First-principles data

r2SCAN+D3(BJ) gives YLuCl2Br4 (C2) an atomic volume of 32.8 Å³/atom. PBEsol predicts that CsFeI₂Br (C2/m) has an atomic volume of 39.7 Å³/atom. HSE06 gives CsRbK₂Pt₂Te₄ (C2) an atomic volume of 35.4 Å³/atom. WC predicts that InAlGa₄PAs₅ (Cm) has an atomic volume of 23.6 Å³/atom. SevenNet-0 (machine-learned potential) gives K2IrCl2Br4 (C2/m) an atomic volume of 31.7 Å³/atom. PET-OMat-S+D3(BJ) (machine-learned potential) predicts that TiSi2C3 (Imm2) has an atomic volume of 11.2 Å³/atom. HSE06 predicts that CsPbBr₃ (P4/mbm) has an atomic volume of 41.3 Å³/atom. Measurements on CsPbBr3 (Pnma) find a volume of 39.83 Å³/atom (diffraction). CHGNet 0.3.0+D3(BJ) (machine-learned potential) gives RbFeO₆I (P312) an atomic volume of 15.9 Å³/atom. PET-OMAD-S (machine-learned potential) predicts that Pt8PdCu2 (C2/m) has an atomic volume of 14.3 Å³/atom. MS1 predicts that Fr₂ScAgCl₆ (Fm-3m) has an atomic volume of 30.2 Å³/atom. PBEsol predicts that TiV₅Sn₂O₂ (Amm2) has an atomic volume of 13.6 Å³/atom. rigid-ion Morse (force field) predicts that TiGeO4 (P21/c) has an atomic volume of 9.9 Å³/atom. SevenNet-l3i5 (machine-learned potential) predicts that Ba₈S₇O (P-3m1) has an atomic volume of 31.8 Å³/atom. r2SCAN-L gives Sc₄SbTeS₂ (P2/m) an atomic volume of 21.2 Å³/atom. SevenNet-l3i5 (machine-learned potential) predicts that MgHgZn2Se3S (Cm) has an atomic volume of 25.3 Å³/atom. MACE-MPA-0 (machine-learned potential) predicts that RuCo₂Rh₃Al₆ (Pmm2) has an atomic volume of 12.9 Å³/atom. EAM (force field) predicts that Fe₅Pt₄Ni (Pmmm) has an atomic volume of 12.5 Å³/atom. HSE06 gives AgCoF₄ (Cmmm) (remark: not the ground state) an atomic volume of 14.4 Å³/atom. PBEsol gives Ta2CN (P-6m2) an atomic volume of 10.9 Å³/atom. PBEsol gives Sc₂GeN (P6₃/mmc) an atomic volume of 15.0 Å³/atom. r2SCAN predicts that Fr₂NiF₄ (I4/mmm) has an atomic volume of 25.4 Å³/atom. r2SCAN+rVV10 gives ZrAgSn₂ (P4/mmm) an atomic volume of 21.1 Å³/atom. r2SCAN predicts that KNa₂Ga₃Te₆ (C2/m) has an atomic volume of 28.9 Å³/atom. HISS predicts that Ti₆Cu₄In₃Pb₃ (Amm2) has an atomic volume of 17.7 Å³/atom. HSE06 gives MgBe7C4 (P-43m) an atomic volume of 7.5 Å³/atom. SCAN+rVV10 gives Mg₂MnBr₆ (P-31m) an atomic volume of 26.6 Å³/atom. MACE-MPA-0 (machine-learned potential) predicts that V₄CrTe₄ (I4/m) has an atomic volume of 20.6 Å³/atom. PBEsol predicts that Zr₃TiMo₄Ge₄ (Pm) has an atomic volume of 16.7 Å³/atom. r2SCAN gives Mo₂VO₆ (P4₂/mnm) an atomic volume of 10.6 Å³/atom. HSE12s predicts that La₄BiAs₂Te (P2/m) has an atomic volume of 32.2 Å³/atom. r2SCAN+rVV10 gives Sr₂AuP (R3m) an atomic volume of 31.2 Å³/atom. r2SCAN gives CaMg₅ZnCu (Imm2) an atomic volume of 22.1 Å³/atom.